- Ce3ZrO8 (space group C2/m): GGA-PBEsol ρ_calc 7.066 g/cm³, average nearest-neighbour interatomic distance 2.253 Å, a 12.42 Å, b-axis length 3.772 Å, cell length c 6.512 Å, conventional-cell β 99.90 deg
- LiIn2Ge2 (space group I41/amd): GGA-PBE ρ_calc 5.258 g/cm³, average nearest-neighbour interatomic distance 2.871 Å, a 4.284 Å, cell length c 26.28 Å, ⟨d⟩ from the Li site to its 8 NNs 3.032 Å
- Sn2S3Se (space group P3m1): PBE+D3(BJ) ρ_calc 5.154 g/cm³, average nearest-neighbour interatomic distance 2.664 Å, a 3.656 Å, cell length c 11.48 Å, ⟨d⟩ from the Sn site to its 6 NNs 2.675 Å
- 4H-SnS2 (space group P6_3mc): PBE+D3(BJ) ρ_calc 4.498 g/cm³, average nearest-neighbour interatomic distance 2.579 Å, a 3.663 Å, cell length c 11.62 Å, minimum distance from Sn to any other atom 2.579 Å; vs experiment: a = 3.645 Å (4H); SnS2 (P-3m1): density = 4.5 g/cm³ (288 to 298 K)
- LiNO3 (space group R-3c): GGA-PBEsol ρ_calc 2.423 g/cm³, average nearest-neighbour interatomic distance 1.435 Å, a 4.689 Å, cell length c 14.89 Å, ⟨d⟩ from the Li site to its 6 NNs 2.132 Å; vs experiment: density = 2.38 g/cm³ (given as specific gravity), a = 4.692, c = 15.215 Å (single crystal, single-crystal X-ray diffraction)
- pyrochlore Yb2Ti2O7: GGA-PBEsol ρ_calc 7.481 g/cm³, average nearest-neighbour interatomic distance 2.002 Å; vs experiment: density = 7310 kg/m³
- LaBiAl2O6 (space group R32): GGA-PBE ρ_calc 7.411 g/cm³, average nearest-neighbour interatomic distance 2.030 Å, a 5.419 Å, cell length c 13.16 Å, ⟨d⟩ from the Bi site to its 3 NNs 2.413 Å
- fluorite-type NiSi2, -1.2% biaxial strain parallel to (001): GGA-PBE ρ_calc 4.746 g/cm³, average nearest-neighbour interatomic distance 2.355 Å, shortest center-to-vertex distance in the Si coordination polyhedron 2.355 Å, first-shell Si bond distance (max.) 2.355 Å, strain perpendicular to the (001) plane 1.700 %; vs experiment: unstrained NiSi2 (cubic, Fm-3m): density = 4.803 g/cm³
- InGaS2 (space group P-6m2): PBE+D3(BJ) ρ_calc 4.365 g/cm³, average nearest-neighbour interatomic distance 2.441 Å, a 3.729 Å, cell length c 15.71 Å, ⟨d⟩ from the S site to its 3 NNs 2.441 Å
- WRuN2 (space group P3m1): GGA-PBE ρ_calc 12.70 g/cm³, average nearest-neighbour interatomic distance 2.075 Å, a 5.775 Å, cell length c 5.669 Å, ⟨d⟩ from the Ru site to its 6 NNs 2.209 Å
- Al2GaN3 (space group Cm): GGA-PBEsol ρ_calc 4.261 g/cm³, average nearest-neighbour interatomic distance 1.899 Å, a 11.48 Å, b-axis length 3.136 Å, cell length c 7.419 Å, conventional-cell β 104.8 deg
- In3Ga4N7 (space group R3m): GGA-PBEsol ρ_calc 6.530 g/cm³, average nearest-neighbour interatomic distance 1.990 Å, a 3.324 Å, cell length c 57.53 Å, ⟨d⟩ from the N site to its 4 NNs 2.044 Å
- Hf2ZrC3 (space group P2_1/m): r²SCAN ρ_calc 10.59 g/cm³, average nearest-neighbour interatomic distance 2.322 Å, a 5.708 Å, b-axis length 3.295 Å, cell length c 8.073 Å, conventional-cell β 90.02 deg
- Zn2PCl (space group P-4m2): GGA-PBE ρ_calc 3.173 g/cm³, average nearest-neighbour interatomic distance 2.462 Å, a 3.908 Å, cell length c 6.756 Å, ⟨d⟩ from the Zn site to its 4 NNs 2.605 Å
- MgCo7O8 (space group P3m1): GGA-PBE (remark: not the ground state) ρ_calc 4.958 g/cm³, average nearest-neighbour interatomic distance 1.967 Å, a 3.235 Å, cell length c 20.87 Å, ⟨d⟩ from the Co site to its 4 NNs 1.974 Å
- Bi2FeAlS6 (space group R3): GGA-PBEsol ρ_calc 5.490 g/cm³, average nearest-neighbour interatomic distance 2.438 Å, a 6.599 Å, cell length c 16.68 Å, d_avg (S site to first-shell neighbours) 2.402 Å